Computed values

compound & space group & system & experiment & theory & remark & θ$_D$ from elastic constants [K] \\
\hline
HfVN$_2$ & P-6m2, hexagonal & - & - & PBE & - & 558.0 \\
LiNbO3-type MgSiO$_3$ & - & - & MgSiO3 (Pbca): Debye temperature = 732 K (single crystal, from elastic constants, mean sound speed from measured single-crystal elastic constants) & r2SCAN & - & 1016 \\
Mg & Fm-3m & - & Mg (P63/mmc): Debye temperature = 396 K (calorimetric, low-temperature specific heat) & PBEsol & - & 352.2 \\
WC & P63mc & - & WC (P-6m2): Debye temperature = 453 K & rev-vdW-DF2 & - & 323.9 \\
Mg$_3$CdZn$_2$S$_6$ & P3m1, trigonal & - & - & PBE & - & 313.3 \\
Mg$_3$SeTe$_2$ & P3m1, trigonal & - & - & LDA & - & 204.1 \\
Ti & P6/mmm & - & Ti (phase not stated): Debye temperature = 420 K (calorimetric, from low-temperature heat capacity) & MEAM (force field) & - & 358.1 \\
zincite (ZnO) & - & - & Debye temperature = 440 K (calorimetric, adiabatic calorimetry below 20 K) & LDA & - & 390.2 \\
AgCoO$_2$ & P4/mmm, tetragonal & - & - & MACE-MPA-0 (machine-learned potential) & not the ground state; doubtful: it relaxed to a cell whose proportions differ from the given one's by over 8% & 352.0 \\
Ga$_3$PAs$_2$ & Imm2, orthorhombic & - & - & PET-OMAD-S (machine-learned potential) & - & 333.3 \\
GaAlSb$_2$ & Cm, monoclinic & - & - & MACE-MPA-0 (machine-learned potential) & - & 249.1 \\
TaNbC2 & P4/mmm & - & - & PBE & - & 627.0 \\
TiSi$_5$N$_8$ & R-3m, rhombohedral & - & - & GFN1-xTB (tight binding) & - & 1011 \\
fcc Ni & - & - & Debye temperature = 440 K (calorimetric, low-temperature limit) & LDA & - & 525.8 \\
LiLaCdSb$_2$ & Pmmm, orthorhombic & - & - & AM05 & - & 230.1 \\
rock-salt InN & Fm-3m, cubic & lattice fixed to that of HfN & unstrained InN (wurtzite, P63mc): Debye temperature = 660 K (calorimetric, calorimetry) & PBE & - & 548.5 \\
L12 TiZn3 & Pm-3m & - & - & PBE & - & 339.4 \\
Ga$_2$AlN$_3$ & P3m1, trigonal & - & - & PBE & - & 678.5 \\
LiNiO$_2$ & P4/mmm, tetragonal & - & - & vdW-DF & - & 684.8 \\
ScInN$_2$ & R-3m, rhombohedral & - & - & PBEsol & - & 594.7 \\
LaTaO$_4$ & C2/c, monoclinic & - & - & PBE & - & 356.0 \\
YGa$_2$AlN$_4$ & P2/m, monoclinic & lattice fixed to that of YSc$_2$AlN$_4$ & - & LDA & - & 491.8 \\
wurtzite AlN & P63mc & - & Debye temperature = 1150 K (wurtzite) & PBEsol & - & 917.3 \\
Ga$_2$PSb & P-4m2, tetragonal & - & - & r2SCAN & - & 335.3 \\
Sc$_4$In$_3$N$_7$ & R3m, rhombohedral & - & - & PET-OMAD-S (machine-learned potential) & - & 622.8 \\
In$_6$As$_5$Sb & Pm, monoclinic & - & - & PBE & - & 222.7 \\
L10 TiGa & P4/mmm & - & - & r2SCAN & - & 469.0 \\
Sn$_2$Ge$_3$SiN$_8$ & C2, monoclinic & - & - & MACE-MPA-0+D3(BJ) (machine-learned potential) & - & 510.1 \\
ZnTiO$_3$ & C2/m, monoclinic & - & - & PBEsol & - & 443.6 \\
Mg$_3$ZnSe$_4$ & Cmmm, orthorhombic & - & - & PBEsol & - & 350.4 \\
In4P2AsSb & Pm & - & - & PET-OMat-S (machine-learned potential) & - & 240.4 \\
ZrSi2-type HfSi$_2$ & - & - & - & PBEsol & - & 461.7 \\